First-principles data

Compound & Space group & Case & experiment & Method & Remark & Highest zone-center phonon frequency [cm⁻¹] \\
\hline
LaScMn$_2$O$_6$ & P$\bar{3}$m1 & - & - & MACE-MPA-0 (machine-learned potential) & without LO-TO splitting & 682 \\
Ba$_2$BiPbS$_6$ & C2/m & - & - & DFT (PBE) & without LO-TO splitting & 255 \\
h-GaTe & - & - & GaTe (P63/mmc): highest zone-centre phonon = 287.1 cm⁻¹ (film, micro-Raman) & DFT (LDA) & without LO-TO splitting & 293 \\
Sb$_3$InS$_3$Se$_3$ & R3m & - & - & PET-OMAD-S+D3(BJ) (machine-learned potential) & without LO-TO splitting & 275 \\
CaTiO3 & R3m & on the lattice of SrTiO3 & - & PET-OMat-S (machine-learned potential) & without LO-TO splitting & 589 \\
GeSSe & - & two-dimensional structure, on the lattice of SnSSe & - & revPBE & without LO-TO splitting & 306 \\
zinc-blende CdSe & F-43m & +1.5% uniaxial strain along [001] & unstrained CdSe (zincblende, F-43m): zone-centre TO phonon = 169 cm⁻¹ (300 K) & DFT (PBE) & without LO-TO splitting & 157 \\
hexagonal Na$_3$Sb & - & +1% uniaxial strain along [1-100] & - & PET-OMat-S (machine-learned potential) & without LO-TO splitting & 190 \\